According to DFT (PBEsol), rock-salt ZrC (Fm-3m) (at 20 GPa) has a N(E) within ~0.2 eV of E_F of 0.146 states/eV per atom, a directionally averaged bare plasma frequency of 3.363 eV and a direction-averaged resistivity scaling figure of merit (ρ_0λ) of 28.39 10⁻¹⁶ Ω m². Measurements on InTe (Fm-3m) find a volume of 29.22 Å³/atom (diffraction). At the r2SCAN meta-GGA level, InTe (I4/mcm) shows a cell volume per atom of 33.3 A^3/atom. At the DFT (PBE) level, rhombohedral lithium nickel germanide Li8Ni2Ge3 (R-3c) shows a formation energy from the elements of -0.31 eV atom⁻¹. According to DFT (PBEsol), CdHgZnTe3 (P3m1) (-3.6% biaxial strain in the (0001) plane, other dimensions held) has a lowest zone-center optical phonon frequency (negative if imaginary) of 16.93 1/cm.